rev-vdW-DF2 predicts that B<sub>2</sub>SeS (space group P3m1, trigonal) has a V/N of 15 Å³ per atom. r2SCAN gives Li<sub>2</sub>PdAu (space group Fm-3m, cubic) a V/N of 14 Å³ per atom. r2SCAN predicts that LuIrSb (space group F-43m, cubic) has a V/N of 22 Å³ per atom. PBE gives rock-salt YAs (space group Fm-3m, cubic) a V/N of 25 Å³ per atom. In the lab, it shows a volume of 24.21 Å³/atom (diffraction). r²SCAN+rVV10 gives AcAlN<sub>2</sub> (space group P3<sub>1</sub>21, trigonal) a V/N of 16 Å³ per atom. r²SCAN+rVV10 gives ZrRhAs (space group F-43m) a V/N of 18 Å³ per atom. r2SCAN gives MgTeF<sub>6</sub> (space group R-3, rhombohedral) a V/N of 14 Å³ per atom. r2SCAN gives rhombohedral LaGaO<sub>3</sub> (space group R-3c, rhombohedral) a V/N of 12 Å³ per atom. Experimentally, LaGaO3 (R-3c) has a volume of 11.91 Å³/atom (diffraction). r²SCAN+rVV10 gives Hf<sub>9</sub>Pb<sub>4</sub>C<sub>6</sub> (space group P-3m1, trigonal) a V/N of 17 Å³ per atom. r2SCAN predicts that BeCo2O4 (space group Pnma) has a V/N of 8 Å³ per atom. r2SCAN gives BaY<sub>2</sub>NiO<sub>5</sub> (space group P4/mbm, tetragonal) (no spin) a V/N of 13 Å³ per atom. Measurements on BaY2NiO5 (Immm) find a volume of 13.63 Å³/atom (diffraction). r2SCAN predicts that ThNiAl (space group P-62m, hexagonal) has a V/N of 19 Å³ per atom. PBE gives LaRu<sub>2</sub>B<sub>2</sub> (space group Fddd, orthorhombic) a V/N of 15 Å³ per atom. r2SCAN gives GdMnSi (space group P4/nmm) a V/N of 20 Å³ per atom. r2SCAN predicts that YCuO3 (space group P63/mmc) has a V/N of 12 Å³ per atom. r²SCAN+rVV10 predicts that PbMg2I6 (space group P-3m1) has a V/N of 37 Å³ per atom. r2SCAN gives KSrVO<sub>4</sub> (space group Pnma, orthorhombic) a V/N of 15 Å³ per atom. When it is measured, the volume is 15.30 Å³/atom (diffraction). PBEsol predicts that Na4BaO3 (space group P3m1) has a V/N of 16 Å³ per atom. r²SCAN+rVV10 gives BaCa4Te5 (space group R-3m) a V/N of 34 Å³ per atom. r²SCAN+U predicts that Co<sub>3</sub>TeO<sub>6</sub> (space group R3, rhombohedral) has a V/N of 11 Å³ per atom. As measured, Co3TeO6 (C2/c) has a volume of 11.28 Å³/atom (292 K, diffraction). rev-vdW-DF2 predicts that Zn2PtCl8 (space group P-3) has a V/N of 25 Å³ per atom. r²SCAN+rVV10 gives InAcI (space group R-3m) a V/N of 39 Å³ per atom. r2SCAN predicts that Th4CN3 (space group Pm-3m) has a V/N of 18 Å³ per atom. r2SCAN predicts that YCu4Al (space group Cmmm) has a V/N of 15 Å³ per atom.